{"formula": "tetragonal MnFe3Ni12", "sg": "P4/mmm", "case": "+0.8% (001) biaxial strain", "xc": "SevenNet-0 (machine-learned potential)", "volume [Å³ per atom]": 11.2}
{"formula": "antifluorite sodium monoxide", "case": "uniaxial strain ε = +1.2% along [111]", "xc": "GGA-PBE", "volume [Å³ per atom]": 14.7, "experiment": "unstrained Na2O (Fm-3m): volume 14.25 Å³/atom (diffraction)"}
{"formula": "VMoS2Te2", "sg": "P-6m2", "xc": "PBE+D3(BJ)", "volume [Å³ per atom]": 19.6}
{"formula": "tetragonal NaPb2LaTi4O12", "sg": "P-42m", "xc": "SevenNet-0 (machine-learned potential)", "volume [Å³ per atom]": 12.2}
{"formula": "trigonal TiNbAlC", "sg": "P-3m1", "case": "uniaxial strain ε = -1.5% along [0001]", "xc": "PET-OMat-S (machine-learned potential)", "volume [Å³ per atom]": 14.3}
{"formula": "tetragonal ordered Sn0.5Ge0.5C7", "sg": "P-4m2", "case": "-0.5% (001) biaxial strain", "xc": "r²SCAN", "volume [Å³ per atom]": 7.6}
{"formula": "monoclinic Bi3V3N8", "sg": "Pm", "case": "uniaxial strain ε = -2.4% along [100]", "xc": "GGA-PBE", "volume [Å³ per atom]": 17.2}
{"formula": "HfTi3Si4", "sg": "Pmmm", "case": "-1% uniaxial strain along [010]", "xc": "GGA-PBEsol", "volume [Å³ per atom]": 14.8}
{"formula": "RbTaO3", "sg": "Pm-3m", "xc": "MACE-MPA-0 (machine-learned potential)", "volume [Å³ per atom]": 13.5, "experiment": "RbTaO3 (C2/m): volume 16.53 Å³/atom (diffraction)"}
{"formula": "orthorhombic Fe2PtPd2Ni3", "sg": "Pmm2", "xc": "GGA-PBE", "volume [Å³ per atom]": 13.0}
{"formula": "monoclinic Sc4AlGaN6", "sg": "C2", "xc": "r²SCAN", "volume [Å³ per atom]": 10.6}
{"formula": "orthorhombic ordered Cd0.25Zn0.75S0.5Te0.5", "sg": "Amm2", "case": "Ima2 atomic arrangement", "xc": "PBE+D3(BJ)", "volume [Å³ per atom]": 25.3}